Ag3SBr (R3), on the lattice of Ag3SI; r2SCAN (remark: without LO-TO splitting); highest phonon wavenumber at q = 0 (without LO–TO splitting) 248 cm⁻¹
tetragonal Pb₃HfTi₂O₉ (P4/mmm, tetragonal); SevenNet-l3i5 (machine-learned potential) (remark: without LO-TO splitting); highest phonon wavenumber at q = 0 (without LO–TO splitting) 702 cm⁻¹
orthorhombic CdSn₂CuO₄ (Imm2, orthorhombic); MACE-MPA-0 (machine-learned potential) (remark: doubtful: it relaxed to a cell whose proportions differ from the given one's by over 8%; without LO-TO splitting); highest phonon wavenumber at q = 0 (without LO–TO splitting) 469 cm⁻¹
cubic Ba₂TiSnO₆ (Fm3̄m, cubic), +2.25% biaxial strain parallel to (110); PBE (remark: without LO-TO splitting); highest phonon wavenumber at q = 0 (without LO–TO splitting) 680 cm⁻¹
orthorhombic ZnGe₂O₅ (Cmcm, orthorhombic); SevenNet-l3i5 (machine-learned potential) (remark: without LO-TO splitting); highest phonon wavenumber at q = 0 (without LO–TO splitting) 802 cm⁻¹
trigonal Ga₂PSb (P3m1, trigonal); PBE (remark: without LO-TO splitting); highest phonon wavenumber at q = 0 (without LO–TO splitting) 326 cm⁻¹
Pb2MgSe2Te (P-3m1), +2.4% uniaxial strain along [0001]; r2SCAN (remark: without LO-TO splitting); highest phonon wavenumber at q = 0 (without LO–TO splitting) 215 cm⁻¹
ZrPI, 2D sheet, in-plane strain: +1%, biaxial; PET-MAD-S 1.6 (machine-learned potential) (remark: without LO-TO splitting); highest phonon wavenumber at q = 0 (without LO–TO splitting) 301 cm⁻¹
tetragonal GeSi₃ (P4̄m2, tetragonal); PBEsol (remark: without LO-TO splitting); highest phonon wavenumber at q = 0 (without LO–TO splitting) 486 cm⁻¹ [measured: Si0.75Ge0.25 (diamond-type random alloy, Fd-3m): highest zone-centre phonon 502 cm⁻¹ (film, 300 K, Raman scattering)]
hexagonal TaVC₂ (P6̄m2, hexagonal); PET-OMat-S (machine-learned potential) (remark: without LO-TO splitting); highest phonon wavenumber at q = 0 (without LO–TO splitting) 724 cm⁻¹
tetragonal PbGeO₂ (P4/nmm, tetragonal); LDA (remark: without LO-TO splitting); highest phonon wavenumber at q = 0 (without LO–TO splitting) 517 cm⁻¹
cubic Laves phase LuAl₂ (Fd3̄m, cubic); PET-OMat-S (machine-learned potential) (remark: without LO-TO splitting); highest phonon wavenumber at q = 0 (without LO–TO splitting) 411 cm⁻¹
orthorhombic MoAl (Cmmm, orthorhombic), +1.5% axial strain in the [100] direction; PBEsol (remark: without LO-TO splitting); highest phonon wavenumber at q = 0 (without LO–TO splitting) 361 cm⁻¹
LaLuCO (R3m), -3% uniaxial strain along [0001]; SevenNet-0 (machine-learned potential) (remark: without LO-TO splitting); highest phonon wavenumber at q = 0 (without LO–TO splitting) 485 cm⁻¹
rhombohedral BaNb₂Bi₂O₁₁ (R3̄m, rhombohedral); PET-OMat-S+D3(BJ) (machine-learned potential) (remark: without LO-TO splitting); highest phonon wavenumber at q = 0 (without LO–TO splitting) 900 cm⁻¹
Cr2AlNbS6 (R3); PET-OMat-S (machine-learned potential) (remark: without LO-TO splitting); highest phonon wavenumber at q = 0 (without LO–TO splitting) 367 cm⁻¹